DFT results

compound & space group & system & experiment & method & cell volume per atom [Å³ per atom] \\
\hline
ordered Ag₂CdSi₀.₅Ge₀.₅S₄ & Pm & +2% (001) biaxial strain & - & DFT (r2SCAN) & 23 \\
Ti2TaAl & P4/mmm & - & - & WC & 17 \\
ordered Cd₀.₂Zn₀.₈O & Immm & uniaxial strain ε = +3% along [010] & - & DFT (LDA) & 10 \\
TaSn2 & Fddd & - & volume = 22.04 Å³/atom (diffraction) & DFT-PBEsol & 22 \\
Zn6S2Te3Se & P1 & at 2 GPa & - & DFT-PBEsol & 23 \\
Mo-Pt compound MoPt₃ & Pm3̄m & +1.5% (001) biaxial strain & - & DFT (r2SCAN) & 16 \\
Ni5O8 & F-43m & - & - & PET-OMat-S (machine-learned potential) & 11 \\
TeSe3O & P1 & +3% biaxial strain in the (001) plane & - & DFT-PBEsol & 25 \\
Ta-Pt-Cu compound TaPt₂Cu & P4/mmm & - & - & mBEEF & 14 \\
rubidium vanadium bromide RbVBr₆ & F4̄3m & - & - & DFT-PBEsol & 33 \\
tungsten diarsenide & C2/m & +0.8% (001) biaxial strain & - & DFT (r2SCAN) & 17 \\
cesium lithium chromium bromide Cs₂LiCrBr₆ & P3̄m1 & all spins aligned parallel & - & DFT-PBEsol & 30 \\
Ag₂Te₂Se & C2/m & -1.5% (001) biaxial strain & - & DFT (r2SCAN) & 26 \\
C₂H₆Br₅SeTa & Cmc2₁ & - & - & rVV10 & 20 \\
SrCuSF & P4/nmm & -3.6% uniaxial strain along [001] & unstrained SrCuSF (P4/nmm): volume = 16.94 Å³/atom (diffraction) & DFT (r2SCAN) & 17 \\
Ge₂SiN₄ & I4̄2d & uniaxial strain ε = -1% along [001] & - & DFT-PBEsol & 11 \\